Calculated properties

PBEsol predicts that orthorhombic CdSr₂RhO₅ (space group Immm) has a V/N of 14 A^3/atom.
HSE06 predicts that tetragonal HgPb₄SSe₄ (space group I4/m) has a calculated bandgap of 0.6 eV.
r²SCAN gives tetragonal Hf₂Co₂Pt (space group P4/mbm) an elastic modulus C13 of 143.4 GPa, an elastic modulus C33 of 220.9 GPa, an elastic modulus C44 of 85.71 GPa, a maximum atom-resolved spin moment of 1.083 μB, a Poisson's ratio (Voigt–Reuss–Hill average) of 0.334 and a polycrystalline longitudinal elastic wave velocity v_l of 4.285 km/s.
r2SCAN-L gives ZrSn3S6Te2 (space group P3m1) (remark: doubtful: it includes the strain energy of another functional's geometry) a formation enthalpy of -0.6 eV per atom.
r²SCAN gives tetragonal RuNi₂Cu₂Al₅ (space group P4mm) a bulk modulus B of 165 GPa.
HSE06 gives Zr4Pt4SnGeSi2 (space group Pm) (-2.4% uniaxial strain along [001]) a longest Ge bond length in the first coordination shell of 2.673 angstrom and an average strain perpendicular to the loading direction of 0.736 %.
N12 gives orthorhombic Ag₁₂In₃Au (space group Fmm2) (remark: doubtful: it includes the strain energy of another functional's geometry) a formation enthalpy of -0.1 eV per atom.
r²SCAN gives orthorhombic LaNi₂In (space group Amm2) a V/N of 19 A^3/atom.
r²SCAN gives tetragonal BaAgSeF (space group P4/nmm) an electron effective mass of 0.33 m0.
r2SCAN+rVV10+SOC gives monoclinic C₁₄H₂₄Sn₂ (space group C2/m) (remark: doubtful) an electron effective mass of 2.50 m0.
HSE06+D3 predicts that orthorhombic dichlorodifluoromethane (CCl₂F₂) (space group Fdd2) has a V/N of 21 A^3/atom.
PET-OMAD-S (machine-learned potential) gives monoclinic copper germanate (CuGeO₃) (space group P2₁/c) (-1.5% biaxial strain in the (001) plane) a strain energy per atom of 3.326 meV per atom and a direction-averaged in-plane stress σ_ip (positive for tension) of -3.531 GPa.
PBEsol gives In3GaP2Sb2 (space group Amm2) a formation enthalpy of -0.1 eV per atom.
MACE-MPA-0 (machine-learned potential) gives trigonal bismuth oxide (Bi₂O₃) (space group P31c) (-1.2% biaxial strain in the (0001) plane) a V/N of 17 A^3/atom. Measurements on unstrained Bi2O3 (P-421c) find a volume of 16.88 Å³/atom (diffraction).
WC predicts that tetragonal ordered Ga₀.₅Al₀.₅Sb (space group P4̄m2) (P-4m2 order with 22% unlike pairs) (remark: doubtful: it includes the strain energy of another functional's geometry) has a formation enthalpy of -0.1 eV per atom.
rVV10 predicts that C34H16 (space group P21/c) (-0.75% biaxial strain in the (001) plane) has a V/N of 9 A^3/atom. As measured, unstrained C34H16 (P21/c) has a volume of 9.23 Å³/atom (100 K, diffraction).